Computed values

According to B1WC, a Co-for-Al substitution (Co_Al) (site 3 of 3) in Al4CO4 in No. 36 (1 in 16) has a calculated largest gap near E_F of 2.490 eV, a calculated E_LUMO − E_HOMO of 2.490 eV, a total spin magnetic moment of the cell of 4 Bohr magnetons and a largest local spin magnetic moment μ_spin of 2.883 Bohr magnetons.

According to PBEsol, Cd3MgO6Zn2 in No. 146 has a calculated largest gap near E_F of 0.279 eV and a calculated E_LUMO − E_HOMO of 0.279 eV.

At the HSE06 level, a Bi-for-Mg substitution (Bi_Mg) in Cd3HgMg2Te6 in No. 115 (1 in 8) shows a calculated largest gap near E_F of 1.186 eV and a calculated E_LUMO − E_HOMO of 0.000 eV.

At the PBEsol level, a neutral Al vacancy (V_Al) in ordered Ga0.5Al0.5P0.25As0.75 in No. 42 (40-atom cell) shows a calculated largest gap near E_F of 0.923 eV and a calculated E_LUMO − E_HOMO of 0.000 eV.

At the r²SCAN level, a Si-for-P substitution (Si_P) (site 2 of 2) in AsGa6P5 in No. 157 (1 in 15) shows a calculated largest gap near E_F of 1.392 eV and a calculated E_LUMO − E_HOMO of 0.000 eV.

According to LDA, an Ir-for-Zr substitution (Ir_Zr) in cubic perovskite BaO3Zr (1 in 8) has a calculated largest gap near E_F of 2.107 eV and a calculated E_LUMO − E_HOMO of 0.000 eV. Experiment gives undoped BaO3Zr (perovskite, Pm-3m) a band gap of 5.0 eV (powder, optical spectroscopy).

At the HSE06 level, neutral Cu in an interstitial position (Cu_i) in F5LaZn in No. 15 (28-atom cell) shows a calculated largest gap near E_F of 1.752 eV, a calculated E_LUMO − E_HOMO of 1.652 eV, a total spin magnetic moment of the cell of 1 Bohr magnetons and a largest local spin magnetic moment μ_spin of 0.218 Bohr magnetons.

According to HSE06, kesterite Ag2S4SnZn has a calculated largest gap near E_F of 1.668 eV and a calculated E_LUMO − E_HOMO of 1.668 eV.

At the r2SCAN+rVV10 level, Pb substituting for Al in rhombohedral LaAlO3 in R-3c (25% Pb) shows a calculated largest gap near E_F of 2.021 eV and a calculated E_LUMO − E_HOMO of 0.096 eV. Experiment gives undoped LaAlO3 (perovskite, R-3c) a band gap of 5.6 eV.

At the HSE06 level, alpha-As2Cu2O7 (remark: not the ground state) shows a calculated largest gap near E_F of 3.303 eV, a calculated E_LUMO − E_HOMO of 3.303 eV and a largest local spin magnetic moment μ_spin of 0.801 Bohr magnetons.

According to LDA, a neutral K vacancy (V_K) in AtK in No. 225 (32-atom cell) has a calculated largest gap near E_F of 2.773 eV and a calculated E_LUMO − E_HOMO of 0.000 eV.

At the HSE06 level, a neutral C vacancy in monoclinic BaCO3 in P21/m (40-atom cell) shows a calculated largest gap near E_F of 4.708 eV and a calculated E_LUMO − E_HOMO of 4.708 eV.

According to HISS+SOC, a neutral S vacancy (V_S) (site 1 of 5) in a sheet of Mo3S10Ta2 (30-atom cell) (remark: doubtful) has a calculated largest gap near E_F of 0.466 eV.

According to LDA, GaNO2Zn2 in No. 36 has a calculated largest gap near E_F of 1.130 eV and a calculated E_LUMO − E_HOMO of 1.130 eV.

According to HSE06, ordered In0.4Ga0.6As0.8Sb0.2 in No. 8 has a calculated largest gap near E_F of 0.581 eV and a calculated E_LUMO − E_HOMO of 0.581 eV.

At the HSE06 level, a Ge-for-Si substitution (Ge_Si) in pyrochlore-type In2O7Si2 (1 in 8) shows a calculated largest gap near E_F of 3.671 eV and a calculated E_LUMO − E_HOMO of 3.671 eV.

At the HSE06 level, a neutral Ge-on-Ti antisite in TiPdGe in F-43m (24-atom cell) shows a calculated largest gap near E_F of 0.369 eV and a calculated E_LUMO − E_HOMO of 0.031 eV.

At the DD-r2SCANH level, AsS2 in No. 4 shows a calculated largest gap near E_F of 2.266 eV and a calculated E_LUMO − E_HOMO of 2.266 eV.

At the r2SCAN+rVV10 level, Fe substituting for Co in BaCo2F6 in P-31m (1 in 6) shows a calculated largest gap near E_F of 1.535 eV and a calculated E_LUMO − E_HOMO of 0.348 eV.

At the GW (G0W0@r2SCAN) level, corundum-type Ga2O3 shows a calculated largest gap near E_F of 4.986 eV and a calculated E_LUMO − E_HOMO of 4.986 eV. In experiments on it, the band gap is 5.1 eV (α, corundum).

At the HISS level, paratellurite (O2Te) shows a calculated largest gap near E_F of 4.881 eV and a calculated E_LUMO − E_HOMO of 4.881 eV. In experiments on it, the band gap is 3.58 eV (powder, 295 K, diffuse reflectance).

At the r²SCAN level, O substituting for N (site 1 of 4) in ScIn3Al4N8 in C2 (1 in 16) shows a calculated largest gap near E_F of 1.910 eV and a calculated E_LUMO − E_HOMO of 0.000 eV.

At the GLLB-SC level, zinc-blende AsGa shows a calculated largest gap near E_F of 0.968 eV and a calculated E_LUMO − E_HOMO of 0.968 eV. In experiments on it, the band gap is 1.4 eV (cubic, 298 K).

At the r2SCANh level, a Mg-for-Sc substitution (Mg_Sc) in AlGaN3Sc in No. 36 (1 in 4) shows a calculated largest gap near E_F of 2.854 eV, a calculated E_LUMO − E_HOMO of 0.788 eV, a total spin magnetic moment of the cell of 1 Bohr magnetons and a largest local spin magnetic moment μ_spin of 0.589 Bohr magnetons.

According to r²SCAN, Mn substituting for V in MgVO3 in Cmcm (1 in 8) (remark: doubtful: the result may have an error that comes from the set-up or the analysis) has a calculated largest gap near E_F of 0.432 eV.

At the rev-vdW-DF2 level, a Se-for-S substitution (Se_S) (6-fold site) in BiS4ScTl2 in No. 10 (1 in 16) shows a calculated largest gap near E_F of 0.566 eV and a calculated E_LUMO − E_HOMO of 0.566 eV.

According to r2SCANh, a neutral Al vacancy (V_Al) in AlGaMgO4 in No. 12 (42-atom cell) has a calculated largest gap near E_F of 3.689 eV, a calculated E_LUMO − E_HOMO of 0.513 eV, a total spin magnetic moment of the cell of 3 Bohr magnetons and a largest local spin magnetic moment μ_spin of 0.738 Bohr magnetons.

At the PBEsol+U level, Ca2O4Sn in No. 55 shows a calculated largest gap near E_F of 2.865 eV and a calculated E_LUMO − E_HOMO of 2.865 eV. Measurements on it find a band gap of 5.05 eV.

According to GW (G0W0@r2SCAN), a Be-for-Hg substitution (Be_Hg) in hexagonal HgO (8.33% Be) has a calculated largest gap near E_F of 2.257 eV and a calculated E_LUMO − E_HOMO of 2.257 eV. In the lab, undoped HgO (Pnma) shows a band gap of 1.9 eV (powder).

According to HSE06, ordered In0.75Ga0.25P0.5Sb0.5 in No. 1 has a calculated largest gap near E_F of 0.242 eV and a calculated E_LUMO − E_HOMO of 0.242 eV.

At the DD-RSH-CAM level, Ba2N3V in No. 63 shows a calculated largest gap near E_F of 2.380 eV and a calculated E_LUMO − E_HOMO of 2.380 eV.

According to r2SCAN+rVV10, a neutral S-on-Se antisite (next to 3 Pt) in SnPt3S4Se4 in P-3m1 (36-atom cell) has a calculated largest gap near E_F of 0.640 eV and a calculated E_LUMO − E_HOMO of 0.640 eV.